InBr [Cmcm]
functional: LDA
mean atomic volume: 29 Å^3/atom
expt.: volume = 32.67 Å³/atom (diffraction)